Computed values

Formula & Space group & System & lab value & Theory & Remark & Result \\
\hline
In$_{4}$N$_{3}$As & Pmm2 & - & - & DFT (LDA) & - & density of states within about 0.2 eV of the Fermi level 0.108 states/eV per atom \\
CaCo2As2 & P-3m1 & - & - & DFT-HSE06 & - & density of states within about 0.2 eV of the Fermi level 0.525 states/eV per atom \\
Mg2Cu3S4Te & R3m & +3% uniaxial strain along [0001], other dimensions held & - & DFT-HSE06 & - & density of states within about 0.2 eV of the Fermi level 0.502 states/eV per atom; energy relative to the unstrained cell 5.385 meV/atom; uniaxial stress, positive in tension 2.714 GPa \\
Ga$_{2}$AlP$_{2}$N & Cm & - & - & DFT-r2SCAN & - & computed smallest direct gap 0.863 eV \\
Sn$_{3}$Ge$_{2}$Pb & I$\bar{4}$m2 & - & - & DFT-r2SCAN & - & density of states within about 0.2 eV of the Fermi level 0.089 states/eV per atom \\
ScSbSe3 & P21/m & - & - & DFT-PBEsol & - & density 5.057 g/cm³; mean distance to the nearest neighbour 2.677 Å; lattice constant a 6.603 Å; lattice constant b 3.898 Å; lattice constant c 10.58 Å; β of the conventional cell 103.3 ° \\
Hf$_{2}$GeN & P6$_{3}$/mmc & - & - & DFT-r2SCAN & without LO-TO splitting & highest zone-center phonon frequency 526 cm⁻¹ \\
Y$_{2}$Cl$_{2}$I$_{3}$Br & P1 & - & - & r²SCAN+D3(BJ) & - & lowest optical phonon at the zone centre (negative if imaginary) 36.05 cm⁻¹ \\
Hf3Sb & Pm-3n & on the lattice of Ti3Sb & - & DFT-r2SCAN & - & mean distance to the nearest neighbour 2.677 Å; mean distance from the Hf site to its 14 nearest neighbours 3.022 Å \\
In3Al2As2NP2 & Cm & - & - & DFT-HSE06 & - & volume 21.8 Å³ per atom \\
orthorhombic Sb2Se3 & Pnma & -2% biaxial strain in the (010) plane & unstrained Sb2Se3 (orthorhombic, Pnma): smallest direct gap 1.17 eV (298 K) & HSE06+D3 & - & computed smallest direct gap 1.369 eV; mean in-plane stress, positive in tension -0.860 GPa \\
SiTeS & I2$_{1}$2$_{1}$2$_{1}$ & - & - & DFT (LDA) & - & energy of mixing from SiS2 and SiTe2 in the I-42d structure 32.44 meV/atom \\
ZrNi3Si2 & P6/mmm & - & - & DFT-r2SCAN & doubtful & volume 12.9 Å³ per atom \\
Pd$_{5}$Al & C2/m & - & - & r²SCAN-L & - & volume 14.9 Å³ per atom \\
B$_{2}$NP & Pmc2$_{1}$ & +2.4% isotropic strain within the (001) plane & - & DFT-PBEsol & without LO-TO splitting & highest zone-center phonon frequency 909 cm⁻¹ \\
wolframite-type MgWO4 & P2/c & -1% biaxial strain in the (001) plane & unstrained MgWO4 (wolframite, P2/c): highest zone-centre phonon 916.8 cm⁻¹ (298 K, highest Raman-active mode, Ag; infrared modes not listed, Raman spectroscopy) & DFT-r2SCAN & without LO-TO splitting & highest zone-center phonon frequency 930 cm⁻¹ \\
Ag$_{2}$PbTe$_{3}$ & Imm2 & - & - & DFT (LDA) & - & formation energy -0.01 eV per atom \\
CrB-type niobium monoboride & - & - & volume 11.39 Å³/atom (diffraction) & PET-OMAD-S (machine-learned potential) & - & volume 11.2 Å³ per atom \\
Zn5AgSi & P4/mmm & - & - & optB88-vdW & - & computed band gap 0.00 eV \\
Cr3Si & Pm-3n & -2.4% biaxial strain in the (110) plane & - & DFT-HSE06 & - & lowest optical phonon at the zone centre (negative if imaginary) 226.8 cm⁻¹ \\
InTiAl2Sb4 & I-4 & - & - & HISS & - & net magnetic moment 0.12 μB per atom \\
312 MAX phase Ti$_{3}$C$_{2}$Sn & - & - & - & DFT-PBEsol & - & volume 13.0 Å³ per atom \\
Li$_{2}$BeSnS$_{4}$ & I$\bar{4}$ & - & - & DFT-r2SCAN & - & mean electron effective mass 0.50 electron masses \\
CaSc2ZrO6 & R3 & - & - & r²SCAN+D3(BJ) & without LO-TO splitting & highest zone-center phonon frequency 668 cm⁻¹ \\